Simulation summary

formula  symmetry  system  functional  result  measured
orthorhombic Sn2InNi8(001) slab  Immm  5.5 Å thick layer  HISS  N(E) within ~0.2 eV of EF 0.382 states/eV per atom  -
rhombohedral Ga3In5P4As4  R3m  V(P)[0] center (site 1 of 4), 48-atom simulation cell  HISS  computed widest DOS gap near the Fermi level EF 0.367 eV; computed HOMO-LUMO energy gap ΔEHL 0.000 eV; largest local spin magnetic moment μ_spin 0.100 μ_B  -
orthorhombic Zn3MgO4  Cmcm  V(O)[0] center (site 2 of 2), 32-atom simulation cell  PBEsol  computed widest DOS gap near the Fermi level EF 2.006 eV; computed HOMO-LUMO energy gap ΔEHL 2.006 eV  Zn3MgO4 (alloy, P63mc): band gap 3.83 eV (film, optical absorption)
cubic lithium hexahydridoplatinate(IV)  Fm-3m  (111) surface plane, 3.8 Å thick layer  r²SCAN  surface energy per unit area 0.2 J m⁻²  -
Ga7N2P2As3  P1  O substituting for N (site 2 of 2), 1 in 4  HSE06  computed widest DOS gap near the Fermi level EF 1.046 eV; computed HOMO-LUMO energy gap ΔEHL 0.000 eV  -
tetragonal GaPd2SrSi  P4/nmm  Sb(Si) center, 1 out of 8  PBEsol  substitution energy E_sub 0.0 eV  -
Ba8ZnGa2  C2/m  -  v2-sregTM  computed bandgap 0.0 eV  -
monoclinic AgPt4  C2/m  -  PBEsol  N(E) within ~0.4 eV of EF 1.188 states/eV per atom; Hill-averaged shear modulus GH 66.42 GPa; VRH-averaged elastic modulus E 182.8 GPa; isotropic Poisson ratio (VRH) 0.376; longitudinal wave velocity of the polycrystalline aggregate 4.161 km s⁻¹; speed of sound (shear waves, polycrystal) 1.854 km s⁻¹  -